Simulation summary

formula	space group	case	functional	remark	result	experiment
V3GaC	Cmcm	at 3 GPa	PET-MAD-S 1.6 (machine-learned potential)	-	atomic volume 11.8 A^3/atom	-
Mg4CuGa	I422	+2.4% biaxial strain in the (110) plane	PBEsol	doubtful	total energy per atom referenced to zero strain 6.515 meV atom⁻¹	-
titanium manganese oxide TiMnO₄	P2₁/c, #14	biaxially strained by +2% in the (001) plane	TPSS	-	highest spin magnetic moment among all atomic sites 2.583 μB	-
Sr3V2O8	C2	-0.8% biaxial strain in the (001) plane	r2SCAN	doubtful	directionally averaged hole effective mass (harmonic mean) 1.995 m0	-
2H-GaP	-	applied [1-100]–[0001] shear of +4.5%	LDA	doubtful	electron effective mass 0.29 m0	unstrained GaP (zincblende, F-43m): electron mass 0.35 m_e
BeHgGe2As4	Ama2	-	PET-OMAD-S (machine-learned potential)	-	atomic volume 22.2 A^3/atom	-
rutile SnO2	P42/mnm	+3% biaxial strain in the (100) plane, other dimensions held	HSE06	-	calculated minimum vertical band gap 2.179 eV; average in-plane stress (σxx + σyy)/2 (tensile > 0) 13.41 GPa	SnO2 (P42/mnm): band gap 3.6 eV (n-type)
K₅HBr₄	R-3m, #166	-	r2SCAN	-	calculated E_gap 3.78 eV	-
Ni8In	I4/mmm	no spin	r2SCAN	-	calculated E_gap 0.00 eV	-
Sc3Zn	Pm-3m	-	RPA@r2SCAN	doubtful: it includes the strain energy of another functional's geometry	formation energy from the elements -0.07 eV atom⁻¹	-
MgB₂GeO₆	R-3, #148	applied [1-100]–[0001] shear of +1.5%	r2SCAN	-	directionally averaged hole effective mass (harmonic mean) 1.512 m0; total energy per atom referenced to zero strain 0.458 meV atom⁻¹; σ_shear 1.176 GPa	-
MgIn₂SiN₄	I-42m, #121	biaxially strained by +0.8% in the (001) plane	HSE06	-	atomic volume 12.9 A^3/atom	-
intermetallic HfCdGa₂	P4/mmm, #123	-	r2SCAN	-	lowest zone-centre optic mode frequency (negative when imaginary) 100.4 1/cm	-
calcium nickel nitride Ca₂NiN₂	I4/mmm, #139	-	HSEsol	-	calculated E_gap 2.35 eV	-
Ta2MnSe4	C2/m	spins parallel	optB86b-vdW	-	atomic volume 19.8 A^3/atom	-
C18H8N4O2	C2/m	at 4 GPa	vdW-DF3-opt2	-	atomic volume 8.2 A^3/atom	C18H8N4O2 (C2/m) at ambient pressure: volume 10.04 Å³/atom (296 K, diffraction)